Simulation summary

ordered Sn<sub>0.5</sub>Si<sub>0.5</sub>O<sub>2</sub> in I-4, no. 82, pressurized to 5 GPa by r2SCAN -> a 4.411 angstrom, lattice constant c 8.493 angstrom, mass density 4.237 g/cc, average nearest-neighbor distance 1.676 angstrom, shortest center-to-vertex distance in the Sn coordination polyhedron 1.940 angstrom, maximum first-shell Sn–neighbour separation r<sub>max</sub> 1.940 angstrom
FeRuRhGe in F-43m, no. 216 by PBEsol -> a 5.940 angstrom, mass density 10.54 g/cc, average nearest-neighbor distance 2.572 angstrom
Ag<sub>3</sub>AuTeSe in R3, no. 146, biaxially strained by +0.8% in the (0001) plane by HSE06 -> a 7.676 angstrom, lattice constant c 8.714 angstrom, mass density 8.147 g/cc, average nearest-neighbor distance 2.635 angstrom, shortest center-to-vertex distance in the Ag coordination polyhedron 2.754 angstrom, maximum first-shell Ag–neighbour separation r<sub>max</sub> 3.118 angstrom
Nb<sub>4</sub>Mo<sub>3</sub>Pt in Pmmm, no. 47 by r2SCAN -> a 3.260 angstrom, lattice parameter b 4.555 angstrom, lattice constant c 8.991 angstrom, mass density 10.63 g/cc, average nearest-neighbor distance 2.749 angstrom, shortest center-to-vertex distance in the Pt coordination polyhedron 2.801 angstrom
InGa<sub>2</sub>Al<sub>3</sub>Sb<sub>6</sub> in P3m1, no. 156 by r2SCAN -> a 4.402 angstrom, lattice constant c 21.57 angstrom, mass density 4.888 g/cc, average nearest-neighbor distance 2.676 angstrom, shortest center-to-vertex distance in the Ga coordination polyhedron 2.659 angstrom, maximum first-shell Ga–neighbour separation r<sub>max</sub> 2.685 angstrom
GaB<sub>2</sub>N<sub>2</sub>P in I-4m2, no. 119 by r2SCAN -> a 2.990 angstrom, lattice constant c 12.94 angstrom, mass density 4.315 g/cc, average nearest-neighbor distance 1.782 angstrom, shortest center-to-vertex distance in the N coordination polyhedron 1.716 angstrom, maximum first-shell N–neighbour separation r<sub>max</sub> 1.923 angstrom
Sc<sub>3</sub>ZrCu<sub>2</sub> in P4/mmm, no. 123, biaxially strained by +2.4% in the (001) plane by r2SCAN -> a 3.303 angstrom, lattice constant c 10.84 angstrom, mass density 4.958 g/cc, average nearest-neighbor distance 2.896 angstrom, shortest center-to-vertex distance in the Cu coordination polyhedron 2.828 angstrom, maximum first-shell Cu–neighbour separation r<sub>max</sub> 2.834 angstrom
InAl<sub>5</sub>As<sub>3</sub>Sb<sub>3</sub> in P3m1, no. 156, biaxially strained by -1.5% in the (11-20) plane by HSE06 -> a 4.203 angstrom, lattice constant c 20.49 angstrom, mass density 4.393 g/cc, average nearest-neighbor distance 2.527 angstrom, shortest center-to-vertex distance in the Sb coordination polyhedron 2.603 angstrom, maximum first-shell Sb–neighbour separation r<sub>max</sub> 2.638 angstrom
Sc<sub>3</sub>S<sub>2</sub> in R-3m, no. 166, under uniaxial strain of +1.2% in the [0001] direction by r2SCAN -> a 3.580 angstrom, lattice constant c 26.61 angstrom, mass density 3.356 g/cc, average nearest-neighbor distance 2.594 angstrom, shortest center-to-vertex distance in the S coordination polyhedron 2.587 angstrom, maximum first-shell S–neighbour separation r<sub>max</sub> 2.604 angstrom
Mg<sub>3</sub>Pd<sub>6</sub>Ag<sub>2</sub>Au in C2/m, no. 12, biaxially strained by +0.8% in the (001) plane by r2SCAN -> a 9.514 angstrom, lattice parameter b 5.891 angstrom, lattice constant c 6.879 angstrom, mass density 9.735 g/cc, average nearest-neighbor distance 2.763 angstrom, shortest center-to-vertex distance in the Ag coordination polyhedron 2.756 angstrom
rhombohedral germanium monotelluride by r2SCAN -> a 4.187 angstrom, lattice constant c 11.07 angstrom, mass density 5.935 g/cc, average nearest-neighbor distance 2.813 angstrom, shortest center-to-vertex distance in the Te coordination polyhedron 2.813 angstrom, maximum first-shell Te–neighbour separation r<sub>max</sub> 3.303 angstrom [expt.: a = 4.16, c = 10.677 Å (powder XRD), density = 6.2 g/cm³ (rhombohedral, low-temperature, experimental density)]
MgZr<sub>2</sub>Au<sub>3</sub> in P4/mmm, no. 123 by PBEsol -> a 3.084 angstrom, lattice constant c 11.58 angstrom, mass density 12.03 g/cc, average nearest-neighbor distance 2.890 angstrom
Al<sub>3</sub>PAsSb in C222<sub>1</sub>, no. 20, pressurized to 3 GPa by r2SCAN -> a 5.712 angstrom, lattice parameter b 17.02 angstrom, lattice constant c 5.701 angstrom, mass density 3.698 g/cc, average nearest-neighbor distance 2.414 angstrom, shortest center-to-vertex distance in the As coordination polyhedron 2.442 angstrom
RbMgSb in P4/nmm, no. 129 by r2SCAN -> a 4.890 angstrom, lattice constant c 8.568 angstrom, mass density 3.753 g/cc, average nearest-neighbor distance 3.198 angstrom, shortest center-to-vertex distance in the Sb coordination polyhedron 2.931 angstrom, maximum first-shell Sb–neighbour separation r<sub>max</sub> 2.931 angstrom
Zr<sub>3</sub>N in R-3c, no. 167 by r2SCAN -> a 5.671 angstrom, lattice constant c 15.73 angstrom, mass density 6.544 g/cc, average nearest-neighbor distance 2.266 angstrom
TaW<sub>3</sub>CN<sub>3</sub> in P3m1, no. 156 by PBEsol -> a 3.019 angstrom, lattice constant c 12.27 angstrom, mass density 13.48 g/cc, average nearest-neighbor distance 1.963 angstrom
Y<sub>2</sub>CuAl<sub>3</sub> in P3m1, no. 156 by PBEsol -> a 4.428 angstrom, lattice constant c 7.082 angstrom, mass density 4.450 g/cc, average nearest-neighbor distance 2.717 angstrom
MgGaAlSeSTe<sub>2</sub> in P1, no. 1, biaxially strained by +1.5% in the (010) plane by r2SCAN -> a 6.010 angstrom, lattice parameter b 5.916 angstrom, lattice constant c 6.953 angstrom, mass density 4.020 g/cc, average nearest-neighbor distance 2.435 angstrom, maximum first-shell Ga–neighbour separation r<sub>max</sub> 2.623 angstrom
Be<sub>3</sub>ZnSe<sub>4</sub> in P-43m, no. 215, pressurized to 2.5 GPa by HSE06 -> a 5.235 angstrom, mass density 4.725 g/cc, average nearest-neighbor distance 2.250 angstrom, shortest center-to-vertex distance in the Se coordination polyhedron 2.231 angstrom, maximum first-shell Se–neighbour separation r<sub>max</sub> 2.385 angstrom, volume change -3.057 %
NaMg2AlS4 in I-42m by r2SCAN -> a 5.970 angstrom, lattice constant c 10.13 angstrom, mass density 2.086 g/cc, average nearest-neighbor distance 2.361 angstrom
Ti2PtPd in P4/mmm by PBEsol -> a 3.945 angstrom, lattice constant c 3.841 angstrom, mass density 11.03 g/cc, average nearest-neighbor distance 2.753 angstrom
Ta3W2Ru in P4/mmm by r2SCAN -> a 3.201 angstrom, lattice constant c 9.643 angstrom, mass density 17.00 g/cc, average nearest-neighbor distance 2.772 angstrom
ordered Rb<sub>0.5</sub>K<sub>0.5</sub>Cl in Fm-3m, no. 225 by HSE06 -> a 7.792 angstrom, mass density 2.745 g/cc, average nearest-neighbor distance 3.374 angstrom [expt.: Rb0.5K0.5Cl (alloy, rock salt, Fm-3m): density = 2.434 g/cm³ (300 K, X-ray density)]
Ba2SnPbO6 in C2/m by HSE06 -> a 10.26 angstrom, lattice parameter b 5.925 angstrom, lattice constant c 5.955 angstrom, mass density 7.840 g/cc, average nearest-neighbor distance 2.205 angstrom, angle β between the conventional lattice vectors a and c 125.4 deg